DFT results

HfNi4Ga3 in Im-3m / r²SCAN / volume: 13.0 Å³ per atom
NaMgAlF6 in R3 / r²SCAN / volume: 11.5 Å³ per atom
RbLi2Sb in Fm-3m / r²SCAN / volume: 25.4 Å³ per atom
wolframite-type ferrous tungstate / GGA-PBE / volume: 11.2 Å³ per atom [measured: volume 11.25 Å³/atom (diffraction)]
Mo2ZnN in Cmcm / GGA-PBE / volume: 12.7 Å³ per atom
CaTiO3 in R-3 / r2SCAN+U / volume: 12.1 Å³ per atom [measured: CaTiO3 (Pnma): volume 11.18 Å³/atom (298 K, diffraction)]
PdBiSb in P213 / r²SCAN / volume: 24.5 Å³ per atom
Heusler Rh2ZrSn in Fm-3m / r²SCAN / volume: 17.1 Å³ per atom
La2GaI2 in R-3m / r2SCAN+D3 / volume: 37.0 Å³ per atom
GdMn3B2 in P6/mmm / r²SCAN / volume: 12.5 Å³ per atom
TaPtSi in Pnma / r²SCAN / volume: 15.1 Å³ per atom
Hf3Cu4Si4 in Immm / r²SCAN / volume: 14.5 Å³ per atom